With a learned potential, harmonic, on a structure that the potential relaxed and DFT didn't, we obtain for CoIn2Si2 (C2/m) a lowest zone-center optical phonon frequency (MLIP, imaginary shown as negative) of 55 cm⁻¹, a highest Γ-point phonon frequency without LO-TO splitting (machine-learning potential) of 377 cm⁻¹, a MLIP-predicted frequency of the softest cell-doubling mode (negative for an unstable mode) of -46 cm⁻¹, a MLIP minimum phonon frequency ω_min (negative if imaginary, otherwise 0) of -46 cm⁻¹ and a MLIP maximum phonon frequency of 382 cm⁻¹.
Calculations on NdNiPt₂Si (No. 99) with a learned potential, harmonic, on a structure that the potential relaxed and DFT didn't yield a lowest zone-center optical phonon frequency (MLIP, imaginary shown as negative) of 103 cm⁻¹, a highest Γ-point phonon frequency without LO-TO splitting (machine-learning potential) of 449 cm⁻¹, a MLIP-predicted frequency of the softest cell-doubling mode (negative for an unstable mode) of 61 cm⁻¹, a MLIP minimum phonon frequency ω_min (negative if imaginary, otherwise 0) of 0 cm⁻¹, a MLIP maximum phonon frequency of 449 cm⁻¹ and an average vibrational frequency calculated with a machine-learned force field of 178 cm⁻¹.
Calculations on Al2GeTe (I-42d) with a learned potential, harmonic, on a structure that the potential relaxed and DFT didn't yield a lowest zone-center optical phonon frequency (MLIP, imaginary shown as negative) of 74 cm⁻¹, a highest Γ-point phonon frequency without LO-TO splitting (machine-learning potential) of 397 cm⁻¹, a MLIP-predicted frequency of the softest cell-doubling mode (negative for an unstable mode) of 56 cm⁻¹, a MLIP minimum phonon frequency ω_min (negative if imaginary, otherwise 0) of 0 cm⁻¹, a MLIP maximum phonon frequency of 411 cm⁻¹ and an average vibrational frequency calculated with a machine-learned force field of 207 cm⁻¹.
Calculations on Pd₅Al₆ (No. 164) with a learned potential, harmonic, on a structure that the potential relaxed and DFT didn't yield a lowest zone-center optical phonon frequency (MLIP, imaginary shown as negative) of 68 cm⁻¹, a highest Γ-point phonon frequency without LO-TO splitting (machine-learning potential) of 342 cm⁻¹, a MLIP-predicted frequency of the softest cell-doubling mode (negative for an unstable mode) of 40 cm⁻¹, a MLIP minimum phonon frequency ω_min (negative if imaginary, otherwise 0) of 0 cm⁻¹, a MLIP maximum phonon frequency of 354 cm⁻¹ and an average vibrational frequency calculated with a machine-learned force field of 195 cm⁻¹.
With a learned potential, harmonic, on a structure that the potential relaxed and DFT didn't, we obtain for BaLaSn (No. 139) a lowest zone-center optical phonon frequency (MLIP, imaginary shown as negative) of 25 cm⁻¹, a highest Γ-point phonon frequency without LO-TO splitting (machine-learning potential) of 115 cm⁻¹, a MLIP-predicted frequency of the softest cell-doubling mode (negative for an unstable mode) of 24 cm⁻¹, a MLIP minimum phonon frequency ω_min (negative if imaginary, otherwise 0) of 0 cm⁻¹, a MLIP maximum phonon frequency of 130 cm⁻¹ and an average vibrational frequency calculated with a machine-learned force field of 76 cm⁻¹.
Calculations on TiNbB₂ (No. 38) with a learned potential, harmonic, on a structure that the potential relaxed and DFT didn't yield a lowest zone-center optical phonon frequency (MLIP, imaginary shown as negative) of 275 cm⁻¹, a highest Γ-point phonon frequency without LO-TO splitting (machine-learning potential) of 695 cm⁻¹, a MLIP-predicted frequency of the softest cell-doubling mode (negative for an unstable mode) of 172 cm⁻¹, a MLIP minimum phonon frequency ω_min (negative if imaginary, otherwise 0) of 0 cm⁻¹, a MLIP maximum phonon frequency of 713 cm⁻¹ and an average vibrational frequency calculated with a machine-learned force field of 417 cm⁻¹.
With a learned potential, harmonic, on a structure that the potential relaxed and DFT didn't, we obtain for Al₂Ti₅N₃ (No. 166) a lowest zone-center optical phonon frequency (MLIP, imaginary shown as negative) of 96 cm⁻¹, a highest Γ-point phonon frequency without LO-TO splitting (machine-learning potential) of 616 cm⁻¹, a MLIP-predicted frequency of the softest cell-doubling mode (negative for an unstable mode) of 55 cm⁻¹, a MLIP minimum phonon frequency ω_min (negative if imaginary, otherwise 0) of 0 cm⁻¹, a MLIP maximum phonon frequency of 632 cm⁻¹ and an average vibrational frequency calculated with a machine-learned force field of 362 cm⁻¹.
With a learned potential, harmonic, on a structure that the potential relaxed and DFT didn't, we obtain for 3R-LaCuO₂ a lowest zone-center optical phonon frequency (MLIP, imaginary shown as negative) of 118 cm⁻¹, a highest Γ-point phonon frequency without LO-TO splitting (machine-learning potential) of 655 cm⁻¹, a MLIP-predicted frequency of the softest cell-doubling mode (negative for an unstable mode) of 30 cm⁻¹, a MLIP minimum phonon frequency ω_min (negative if imaginary, otherwise 0) of 0 cm⁻¹, a MLIP maximum phonon frequency of 719 cm⁻¹ and an average vibrational frequency calculated with a machine-learned force field of 277 cm⁻¹. When it is measured, the highest zone-centre phonon is 652 cm⁻¹ (3-layer polytype, powder, Raman).
Calculations on Y₄Al₂O (No. 139) with a learned potential, harmonic, on a structure that the potential relaxed and DFT didn't yield a lowest zone-center optical phonon frequency (MLIP, imaginary shown as negative) of 96 cm⁻¹, a highest Γ-point phonon frequency without LO-TO splitting (machine-learning potential) of 459 cm⁻¹, a MLIP-predicted frequency of the softest cell-doubling mode (negative for an unstable mode) of 36 cm⁻¹, a MLIP minimum phonon frequency ω_min (negative if imaginary, otherwise 0) of 0 cm⁻¹, a MLIP maximum phonon frequency of 484 cm⁻¹ and an average vibrational frequency calculated with a machine-learned force field of 188 cm⁻¹.
Calculations on Ag₃PS₄ (No. 31) with a learned potential, harmonic, on a structure that the potential relaxed and DFT didn't yield a lowest zone-center optical phonon frequency (MLIP, imaginary shown as negative) of 26 cm⁻¹, a highest Γ-point phonon frequency without LO-TO splitting (machine-learning potential) of 566 cm⁻¹, a MLIP-predicted frequency of the softest cell-doubling mode (negative for an unstable mode) of -4 cm⁻¹ and a MLIP maximum phonon frequency of 578 cm⁻¹.
Calculations on ZnNiMnO₄ (No. 95) with a learned potential, harmonic, on a structure that the potential relaxed and DFT didn't yield a lowest zone-center optical phonon frequency (MLIP, imaginary shown as negative) of 124 cm⁻¹, a highest Γ-point phonon frequency without LO-TO splitting (machine-learning potential) of 714 cm⁻¹, a MLIP-predicted frequency of the softest cell-doubling mode (negative for an unstable mode) of 78 cm⁻¹, a MLIP minimum phonon frequency ω_min (negative if imaginary, otherwise 0) of 0 cm⁻¹, a MLIP maximum phonon frequency of 720 cm⁻¹ and an average vibrational frequency calculated with a machine-learned force field of 388 cm⁻¹.
With a learned potential, harmonic, on a structure that the potential relaxed and DFT didn't, we obtain for Ca3NF3 (Pm-3m) a lowest zone-center optical phonon frequency (MLIP, imaginary shown as negative) of 149 cm⁻¹, a highest Γ-point phonon frequency without LO-TO splitting (machine-learning potential) of 409 cm⁻¹, a MLIP-predicted frequency of the softest cell-doubling mode (negative for an unstable mode) of 102 cm⁻¹, a MLIP minimum phonon frequency ω_min (negative if imaginary, otherwise 0) of 0 cm⁻¹, a MLIP maximum phonon frequency of 565 cm⁻¹ and an average vibrational frequency calculated with a machine-learned force field of 260 cm⁻¹.
Calculations on La₅RhIn₂ (No. 55) with a learned potential, harmonic, on a structure that the potential relaxed and DFT didn't yield a lowest zone-center optical phonon frequency (MLIP, imaginary shown as negative) of 31 cm⁻¹, a highest Γ-point phonon frequency without LO-TO splitting (machine-learning potential) of 130 cm⁻¹, a MLIP-predicted frequency of the softest cell-doubling mode (negative for an unstable mode) of -21 cm⁻¹, a MLIP minimum phonon frequency ω_min (negative if imaginary, otherwise 0) of -21 cm⁻¹ and a MLIP maximum phonon frequency of 134 cm⁻¹.
With a learned potential, harmonic, on a structure that the potential relaxed and DFT didn't, we obtain for Y₂CrO₆ (No. 121) a lowest zone-center optical phonon frequency (MLIP, imaginary shown as negative) of 73 cm⁻¹, a highest Γ-point phonon frequency without LO-TO splitting (machine-learning potential) of 971 cm⁻¹, a MLIP-predicted frequency of the softest cell-doubling mode (negative for an unstable mode) of 17 cm⁻¹, a MLIP minimum phonon frequency ω_min (negative if imaginary, otherwise 0) of 0 cm⁻¹, a MLIP maximum phonon frequency of 1039 cm⁻¹ and an average vibrational frequency calculated with a machine-learned force field of 374 cm⁻¹.
Calculations on Sc₅Si₃ (No. 193) (element: Sc) with a learned potential, harmonic, on a structure that the potential relaxed and DFT didn't yield a lowest zone-center optical phonon frequency (MLIP, imaginary shown as negative) of 53 cm⁻¹, a highest Γ-point phonon frequency without LO-TO splitting (machine-learning potential) of 366 cm⁻¹, a MLIP-predicted frequency of the softest cell-doubling mode (negative for an unstable mode) of 67 cm⁻¹, a MLIP minimum phonon frequency ω_min (negative if imaginary, otherwise 0) of 0 cm⁻¹, a MLIP maximum phonon frequency of 366 cm⁻¹ and an average vibrational frequency calculated with a machine-learned force field of 227 cm⁻¹.
With a learned potential, harmonic, on a structure that the potential relaxed and DFT didn't, we obtain for Bi₂₄Nb₂O₄₁ (No. 16) a lowest zone-center optical phonon frequency (MLIP, imaginary shown as negative) of 20 cm⁻¹, a highest Γ-point phonon frequency without LO-TO splitting (machine-learning potential) of 813 cm⁻¹, a MLIP-predicted frequency of the softest cell-doubling mode (negative for an unstable mode) of -19 cm⁻¹, a MLIP minimum phonon frequency ω_min (negative if imaginary, otherwise 0) of -19 cm⁻¹ and a MLIP maximum phonon frequency of 813 cm⁻¹.
With a learned potential, harmonic, on a structure that the potential relaxed and DFT didn't, we obtain for Sr₃Be₂O₅ (No. 14) a lowest zone-center optical phonon frequency (MLIP, imaginary shown as negative) of -11 cm⁻¹, a highest Γ-point phonon frequency without LO-TO splitting (machine-learning potential) of 1035 cm⁻¹, a MLIP-predicted frequency of the softest cell-doubling mode (negative for an unstable mode) of 30 cm⁻¹ and a MLIP maximum phonon frequency of 1094 cm⁻¹.
With a learned potential, harmonic, on a structure that the potential relaxed and DFT didn't, we obtain for In₂ZrF₆ (No. 164) a lowest zone-center optical phonon frequency (MLIP, imaginary shown as negative) of -10 cm⁻¹, a highest Γ-point phonon frequency without LO-TO splitting (machine-learning potential) of 616 cm⁻¹, a MLIP-predicted frequency of the softest cell-doubling mode (negative for an unstable mode) of -17 cm⁻¹ and a MLIP maximum phonon frequency of 623 cm⁻¹.
With a learned potential, harmonic, on a structure that the potential relaxed and DFT didn't, we obtain for YNiC₂ (No. 38) (element: Y) a lowest zone-center optical phonon frequency (MLIP, imaginary shown as negative) of 203 cm⁻¹, a highest Γ-point phonon frequency without LO-TO splitting (machine-learning potential) of 1361 cm⁻¹, a MLIP-predicted frequency of the softest cell-doubling mode (negative for an unstable mode) of 96 cm⁻¹, a MLIP minimum phonon frequency ω_min (negative if imaginary, otherwise 0) of 0 cm⁻¹, a MLIP maximum phonon frequency of 1361 cm⁻¹ and an average vibrational frequency calculated with a machine-learned force field of 404 cm⁻¹.
Calculations on Zr₄Zn₂O (No. 12) with a learned potential, harmonic, on a structure that the potential relaxed and DFT didn't yield a lowest zone-center optical phonon frequency (MLIP, imaginary shown as negative) of 107 cm⁻¹, a highest Γ-point phonon frequency without LO-TO splitting (machine-learning potential) of 477 cm⁻¹, a MLIP-predicted frequency of the softest cell-doubling mode (negative for an unstable mode) of 51 cm⁻¹, a MLIP minimum phonon frequency ω_min (negative if imaginary, otherwise 0) of 0 cm⁻¹, a MLIP maximum phonon frequency of 477 cm⁻¹ and an average vibrational frequency calculated with a machine-learned force field of 193 cm⁻¹.
Calculations on Sc₃Se₄ (No. 65) with a learned potential, harmonic, on a structure that the potential relaxed and DFT didn't yield a lowest zone-center optical phonon frequency (MLIP, imaginary shown as negative) of 96 cm⁻¹, a highest Γ-point phonon frequency without LO-TO splitting (machine-learning potential) of 304 cm⁻¹, a MLIP-predicted frequency of the softest cell-doubling mode (negative for an unstable mode) of 58 cm⁻¹, a MLIP minimum phonon frequency ω_min (negative if imaginary, otherwise 0) of 0 cm⁻¹, a MLIP maximum phonon frequency of 305 cm⁻¹ and an average vibrational frequency calculated with a machine-learned force field of 173 cm⁻¹.
Calculations on La2NiN (Cmcm) with a learned potential, harmonic, on a structure that the potential relaxed and DFT didn't yield a lowest zone-center optical phonon frequency (MLIP, imaginary shown as negative) of 65 cm⁻¹, a highest Γ-point phonon frequency without LO-TO splitting (machine-learning potential) of 361 cm⁻¹, a MLIP-predicted frequency of the softest cell-doubling mode (negative for an unstable mode) of 32 cm⁻¹, a MLIP minimum phonon frequency ω_min (negative if imaginary, otherwise 0) of 0 cm⁻¹, a MLIP maximum phonon frequency of 368 cm⁻¹ and an average vibrational frequency calculated with a machine-learned force field of 161 cm⁻¹.
Calculations on Ba₂TiOF₆ (No. 9) with a learned potential, harmonic, on a structure that the potential relaxed and DFT didn't yield a lowest zone-center optical phonon frequency (MLIP, imaginary shown as negative) of 67 cm⁻¹, a highest Γ-point phonon frequency without LO-TO splitting (machine-learning potential) of 962 cm⁻¹, a MLIP-predicted frequency of the softest cell-doubling mode (negative for an unstable mode) of 43 cm⁻¹, a MLIP minimum phonon frequency ω_min (negative if imaginary, otherwise 0) of 0 cm⁻¹, a MLIP maximum phonon frequency of 968 cm⁻¹ and an average vibrational frequency calculated with a machine-learned force field of 262 cm⁻¹.
With a learned potential, harmonic, on a structure that the potential relaxed and DFT didn't, we obtain for MgO (No. 225) (element: Mg) a lowest zone-center optical phonon frequency (MLIP, imaginary shown as negative) of 416 cm⁻¹, a highest Γ-point phonon frequency without LO-TO splitting (machine-learning potential) of 416 cm⁻¹, a MLIP-predicted frequency of the softest cell-doubling mode (negative for an unstable mode) of 286 cm⁻¹, a MLIP minimum phonon frequency ω_min (negative if imaginary, otherwise 0) of 0 cm⁻¹, a MLIP maximum phonon frequency of 751 cm⁻¹ and an average vibrational frequency calculated with a machine-learned force field of 412.1 cm⁻¹. Experiment gives it a highest zone-centre phonon of 396 cm⁻¹ (rocksalt, single crystal, 300 K, infrared spectroscopic ellipsometry).